Calculated properties

r2SCAN with spin-orbit coupling gives the radium barium antimonide RaBa$_2$Sb$_2$ in P$\bar{3}$m1, #164 (temperature: 300, doping: 20) a transport effective mass of electrons for n = 10²⁰ cm⁻³ at 300 K of 0.44 mₑ, a maximum n-type power factor at 300 K (τ = 10 fs) of 5.0 μW/(cm K²), a peak thermoelectric power factor (PF) for electrons along the most favorable axis at 300 K with a constant relaxation time of 10 fs of 5.2 μW/(cm K²), a p-type conductivity mass at 300 K and a doping level of 10²⁰ cm⁻³ of 0.52 mₑ, a p-type power factor maximised over carrier concentration at 300 K for a 10 fs scattering time of 3.8 μW/(cm K²) and a (S²σ)_max for hole doping along the highest-PF axis (CRTA, τ = 10 fs, T = 300 K) of 9.4 μW/(cm K²).
r2SCAN+rVV10 predicts that NaCrCl2 in P2/c has a total magnetic moment per atom of 0.00 μ_B/atom.
r²SCAN gives the lanthanum rhenium silicide LaRe$_2$Si$_2$ in I4/mmm, #139 a cell volume per atom of 18.3 A^3/atom. Experiment gives LaRe2Si2 (Imma) a volume of 18.08 Å³/atom (diffraction).
r²SCAN predicts that the niobium nickel boride NbNiB$_2$ in Pnma, #62 has a cell volume per atom of 9.6 A^3/atom.
r2SCAN+rVV10 predicts that Na2PO3 in P-31m has a total magnetic moment per atom of 0.00 μ_B/atom.
r²SCAN gives the tantalum tungsten boride TaWB in Cmcm, #63 a calculated energy band gap of 0.00 eV.
r2SCAN+rVV10 predicts that the strontium vanadium oxide SrV$_2$O$_6$ in Cmce, #64 has a formation energy of -2.81 eV/atom.
PBE+U predicts that the strontium iron iridium oxide Sr$_2$FeIrO$_6$ in C2/m, #12 has a mass density of 6.58 g/cc and an electronic density of states at the Fermi level N(E$_F$) of 0.24 per eV per atom.
r²SCAN gives the zinc thorium oxide ZnThO$_3$ in Pnma, #62 a formation energy of -3.01 eV/atom.
r2SCAN+U fit to orders predicts that Cr$_2$NCl$_3$ in P2$_1$/m, #11 has a magnon band width W$_{mag}$ (fit to spin configurations) of 161 meV, a Weiss constant from a fit to ordered spin states of -496 K, a spin-wave velocity (total-energy mapping) of 33.7 km/s and a mean-field Néel temperature T_N from energy mapping of 878 K.
r2SCAN+U predicts that Ba2FeZrO6 in Fm-3m has a mass density of 6.34 g/cc and an electronic density of states at the Fermi level N(E$_F$) of 0.142 per eV per atom.
r²SCAN predicts that the lanthanum rhodium boride La$_3$Rh$_3$B$_2$ in P$\bar{6}$2m, #189 (no spin) has a calculated energy band gap of 0.00 eV.